Calculated properties

In experiments on Na2SnO3 (C2/c), the band gap is 4.2 eV (powder, diffuse reflectance at room temperature). disodium tin trioxide (C2/m, no. 12) was studied in r2SCAN+rVV10, where its calculated bandgap energy equals 3.45 eV.
the Lu-Pd-Zn-Sn compound Lu2Pd4ZnSn (I41/amd, no. 141) was studied in DFT (PBE), where its net magnetization equals 0.00 μ_B/atom.
Within r2SCAN+rVV10, Ta4C3O2 (R-3m, no. 166) is found to have an average volume per atom of 11.3 Å^3/atom.
Within r2SCAN meta-GGA, Bi2InO4Cl (P4/mmm, no. 123) is found to have a density of 8.10 g/cc, a ΔE vs. competing phases of 1 meV atom⁻¹ and a cohesive energy (E_coh) of 3.97 eV per atom.
Hf2V3Al (P63/mmc) was studied in DFT (PBE), where its enthalpy of formation equals -0.14 eV per atom.
barium uranium nitride (BaUN2) (P63/mmc, no. 194) was studied in DFT (PBE), where its average volume per atom equals 17.9 Å^3/atom.
rubidium potassium sodium oxide (RbK4NaO3) (P4/nmm, no. 129) was studied in r2SCAN meta-GGA, where its net magnetization equals 0.00 μ_B/atom.
Within r2SCAN+U, CuNiF6 (P-1) (remark: the magnetic order is undecided) is found to have a highest magnetic moment on any atom of 1.15 Bohr magnetons, a net magnetization of 0.00 T and a ferromagnetic stabilization energy relative to the lowest competing magnetic order of -62 meV per magnetic atom.
cesium lutetium telluride (CsLuTe2) (P63/mmc, no. 194) was studied in r2SCAN+rVV10, where its average volume per atom equals 37.3 Å^3/atom.
potassium germanium tribromide (P21/m, no. 11) was studied in r2SCAN meta-GGA, where its calculated bandgap energy equals 3.34 eV.
Within DFT (PBE), U3N2Po2 (I4/mmm, no. 139) is found to have a highest magnetic moment on any atom of 3.05 Bohr magnetons, a net magnetization of 0.58 T, an absolute value of the spin polarization at EF of 97 % and a ferromagnetic stabilization energy relative to the lowest competing magnetic order of 75 meV per magnetic atom.
lithium lanthanum arsenide (Li3LaAs2) (P-3m1, no. 164) was studied in r2SCAN meta-GGA, where its enthalpy of formation equals -1.18 eV per atom.
tungsten tetrabromide oxide (I4, no. 79) (gap: HSE06, wavelength: 589, thickness: 500) was studied in an independent-particle absorption spectrum (r2SCAN+rVV10, shifted to HSE06's gap), where its calculated energy of the absorption threshold above the fundamental gap equals 0.00 eV, its polarization-dependent absorption edge shift equals 0.39 eV, its optical absorption coefficient α at 589 nm equals 17.25 per μm and its theoretical maximum solar cell efficiency for a film 500 nm thick equals 26.8 %.
AuTlAs (P21/c) was studied in r2SCAN+rVV10, where its elastic shear modulus equals 9.9 GPa and its Young's modulus equals 27.5 GPa.
rubidium cobalt oxide (Rb3Co4O8) (P1, no. 1) was studied in r2SCAN+U, where its enthalpy of formation equals -1.30 eV per atom.
Within r2SCAN+D4, (SOBr2)(SO2Cl2) (P1) is found to have a net magnetization of 0.00 μ_B/atom.
Within r2SCAN meta-GGA, zirconium nickel silicide (ZrNi2Si3) (I4/mmm, no. 139) is found to have a net magnetization of 0.00 μ_B/atom.
In the lab, GdPt2 (Fd-3m) shows a saturation moment per atom of 2.26 μB. Within r2SCAN meta-GGA, the Gd-Pt compound GdPt2 (Pnma, no. 62) (remark: the magnetic order is undecided) is found to have a highest magnetic moment on any atom of 7.03 Bohr magnetons, a net magnetization of 1.40 T, an absolute value of the spin polarization at EF of 6 % and a ferromagnetic stabilization energy relative to the lowest competing magnetic order of 3 meV per magnetic atom.
sodium tungsten oxide (Na4WO5) (P-1, no. 2) was studied in DFT (PBE), where its density equals 4.74 g/cc, its ΔE vs. competing phases equals -98 meV atom⁻¹ and its cohesive energy (E_coh) equals 4.81 eV per atom.
Within r2SCAN meta-GGA, lithium palladium oxide (Li2PdO2) (I4/mmm, no. 139) is found to have an enthalpy of formation of -1.33 eV per atom.
Within r2SCAN meta-GGA, tungsten nickel boride (WNiB2) (Pnma, no. 62) is found to have an enthalpy of formation of -0.34 eV per atom.
Within an optimally tuned hybrid (PBE-based, with a spin-orbit correction), lithium bromide (F-43m, no. 216) is found to have an offset of the lowest direct gap above the band gap, calculated with the optimally tuned hybrid of 0.00 eV.
rock-salt lanthanum monoantimonide was studied in r2SCAN+rVV10, where its net magnetization equals 0.00 μ_B/atom.
Within r2SCAN+rVV10, Pd3As5Br21 (P-1) is found to have a density of 4.32 g/cc and a cohesive energy (E_coh) of 2.49 eV per atom.
the V-Rh-Pt compound VRh4Pt4 (I4/mmm, no. 139) was studied in r2SCAN meta-GGA, where its calculated bandgap energy equals 0.00 eV.
Within r2SCAN meta-GGA, rubidium hexafluorotantalate(V) (Cmcm, no. 63) is found to have an average volume per atom of 29.7 Å^3/atom.
When Ni3Sb (Pmmn) is measured, the formation enthalpy is -0.195 eV/atom (δ). Ni3Sb (Pmmn) was studied in the RPA on formation and cohesion (on PBEsol's orbitals), where its formation energy in the random phase approximation equals -0.16 eV per atom.
Within r2SCAN meta-GGA, RbIn2SbO6 (R-3) is found to have an enthalpy of formation of -1.77 eV per atom.
Within r2SCAN meta-GGA, calcium copper oxide (CaCu2O2) (I-42d, no. 122) is found to have an average volume per atom of 15.2 Å^3/atom.
Within r2SCAN+U+rVV10, Mn2GeO5 (C2/c, no. 15) is found to have a net magnetization of 0.00 μ_B/atom.
Cs2KBiF6 (Fm-3m) was studied in r2SCAN meta-GGA, where its calculated bandgap energy equals 5.44 eV.
lutetium yttrium nitride (Lu3YN4) (R-3m, no. 166) was studied in r2SCAN meta-GGA, where its average volume per atom equals 13.6 Å^3/atom.